crystal  symmetry  system  method  remark  result  lab value
hcp silver  -  -  BLYP  -  V/N 19 Å³ per atom  volume 17.81 Å³/atom (diffraction)
BN (boron nitride)  Fmm2, No. 42  uniaxial strain ∥ [010]: -1%  GFN1-xTB (tight binding)  doubtful  hole conductivity effective mass (directional harmonic mean) 1.363 m_0  -
PbAsSe  -  2D sheet  HSE06@PBE  -  ionisation energy 6.1 eV  -
PtCu  Cmmm  at 12 GPa  PET-OMAD-S (machine-learned potential)  -  V/N 13 Å³ per atom  -
Ge2SSe  -  sheet  GGA-PBEsol  -  theoretical band-gap energy 1.3 eV  -
YScTaNbO8  P2  -3.6% uniaxial strain along [001], other dimensions held  GGA-PBEsol  -  hole conductivity effective mass (directional harmonic mean) 1.784 m_0; ΔE vs. the undeformed cell 14.45 meV per atom; applied uniaxial stress (σ > 0 for tension) -10.58 GPa  -
Ti2N2O  Cc, No. 9  -  HSEsol  -  theoretical min. direct gap 2.526 eV  -
BaZnF4 (barium zinc fluoride)  R-3m, No. 166  external pressure of 10 GPa  PET-OMat-S (machine-learned potential)  -  V/N 14 Å³ per atom  BaZnF4 (Cmc21) at ambient pressure: volume 14.79 Å³/atom (50 K, diffraction)